Simulation summary

rev-vdW-DF2 run on InGaSSe2, nanosheet, bilayer, 180° twist, Se on top of In (remark: doubtful: the k-mesh, or the interpolation on it, may be too coarse) finished: work function = 4.35 eV
SevenNet-l3i5 (machine-learned potential) run on AuSn2 [#225] finished: volume = 26.2 Å³/atom; vs measured: AuSn2 (Pbca): volume 23.72 Å³/atom (diffraction)
PBEsol run on Ca2MoWO8 [#82], m/n superlattice, m = 1, n = 1 finished: calculated band gap = 3.61 eV
LDA run on TiMgGa [#194] finished: formation energy = -0.21 eV/atom
HSE06 run on CaCoAuSi2 [#119] finished: density of states within about 0.4 eV of the Fermi level = 0.285 states/eV per atom, spin polarisation near the Fermi level = -9.82 %, largest spin moment on one atom = 1.949 μB
r²SCAN+SOC run on alpha-elemental chromium finished: density of states within about 0.4 eV of the Fermi level = 0.679 states/eV per atom
HSE06 run on chalcopyrite-type CuPN2 (remark: doubtful: two programs disagree under PBEsol) finished: formation energy = -0.33 eV/atom
LDA run on NbSeS [#156], m/n superlattice, m = 1, n = 1 finished: density of states within about 0.4 eV of the Fermi level = 0.552 states/eV per atom
r²SCAN+D3(BJ) run on NbWS4 [#166], m/n superlattice, m = 2, n = 2 finished: formation energy = -0.94 eV/atom
r2SCAN run on Y2Si3Ge3 [#38], m/n superlattice, m = 1, n = 1 finished: formation energy = -0.40 eV/atom
r²SCAN+D3(BJ) run on TaSeS [#160], m/n superlattice, m = 2, n = 2 finished: calculated band gap = 0.00 eV; vs measured: TaSeS (1T, P-3m1): band gap 0 eV (a metal, no gap)
HSE06 run on D03-ordered triiron aluminide finished: calculated band gap = 0.00 eV; vs measured: band gap 0 eV (metallic, no gap)
PET-OMat-S (machine-learned potential) run on CuRuAl2 [#123], m/n superlattice, m = 1, n = 1 finished: shear modulus (Hill average) = 86.49 GPa, Young's modulus (Hill average) = 218.5 GPa, Poisson's ratio (Hill average) = 0.263, longitudinal speed of sound in a polycrystal = 6.309 km/s, transverse speed of sound in a polycrystal = 3.576 km/s, elastic Debye temperature = 498.2 K
PET-OMAD-S (machine-learned potential) run on MoAsP [#29], m/n superlattice, m = 2, n = 2 finished: formation energy = -0.43 eV/atom
r2SCAN run on Ba3Ca3S5 [C2/m], 2 + 2 superlattice finished: formation energy = -2.13 eV/atom
r2SCAN run on Nb2NiPt [Pmm2], 1 + 1 superlattice finished: formation energy = -0.38 eV/atom
optB88-vdW run on YLuH2ClI3 [#156], m/n superlattice, m = 2, n = 2 (remark: doubtful: it includes the strain energy of another functional's geometry) finished: formation energy = -1.60 eV/atom
MS-PBEl run on La2CoPdGe4Si2 [#99], m/n superlattice, m = 2, n = 2 finished: density of states within about 0.4 eV of the Fermi level = 0.334 states/eV per atom
r2SCAN run on Co2NiPtCu6 [#6] finished: net magnetic moment = 0.35 μB/atom
MACE-MPA-0 (machine-learned potential) run on CaAsH [R3m] finished: bulk modulus = 39 GPa
OFR2 run on Cu3Ru3Ir2 [#187], m/n superlattice, m = 1, n = 1 (remark: doubtful: it includes the strain energy of another functional's geometry) finished: formation energy = 0.22 eV/atom
PET-OMAD-S (machine-learned potential) run on Ti4ZnGaN2 [P-6m2], 1 + 1 superlattice finished: shear modulus (Hill average) = 88.06 GPa, Young's modulus (Hill average) = 219.1 GPa, highest zone-centre vibration of the computed cell = 620.1 cm⁻¹, Poisson's ratio (Hill average) = 0.244, longitudinal speed of sound in a polycrystal = 6.687 km/s, transverse speed of sound in a polycrystal = 3.891 km/s
SCAN+rVV10 run on wolframite-type MgMoO4 [P2/c] (remark: doubtful: it includes the strain energy of another functional's geometry) finished: formation energy = -2.60 eV/atom; vs measured: MgMoO4 (C2/m): formation enthalpy -329.9 kcal/mol (298 K)
HSE06 run on PdCuTe2Se2 [#3], m/n superlattice, m = 4, n = 4 finished: formation energy = -0.18 eV/atom
r2SCAN run on In2SeS [P2/m], 1 + 1 superlattice finished: density = 5.375 g/cm³, mean distance to the nearest neighbour = 2.571 Å, lattice constant a = 4.795 Å, lattice constant b = 4.048 Å, lattice constant c = 10.85 Å, β of the conventional cell = 91.10 °
HSE12s run on Rb2Pb2AsBi [P3m1] finished: onset of strong absorption (10 per μm) = 1.167 eV, reflectance at 589 nm = 37.22 %, refractive index at 589 nm = 3.545, extinction coefficient at 589 nm = 1.389, refractive index at 193 nm = 0.598, extinction coefficient at 193 nm = 1.307
r2SCAN run on BaCa2Zn2In2 [#166] finished: density of states within about 0.4 eV of the Fermi level = 0.433 states/eV per atom
PET-MAD-S 1.6 (machine-learned potential) run on BaPdAgBiSb [#129], m/n superlattice, m = 1, n = 1 finished: bulk modulus = 60 GPa
PBEsol+DMFT run on Cu2Ni2InSb [#44], m/n superlattice, m = 1, n = 1 finished: largest lasting moment of a d shell in the paramagnet = 0.128 μB, largest instantaneous moment of a d shell = 0.981 μB, mass enhancement of the quasiparticles = 1.419
r2SCAN run on Ba2Sr2SbBiO [#107], m/n superlattice, m = 1, n = 1 finished: mean electron effective mass = 0.26 m_e
r²SCAN+SOC run on Ti2Si [#140] finished: formation energy = -0.73 eV/atom
r2SCAN run on Zn2SeS [#156], m/n superlattice, m = 4, n = 4 finished: volume = 21.1 Å³/atom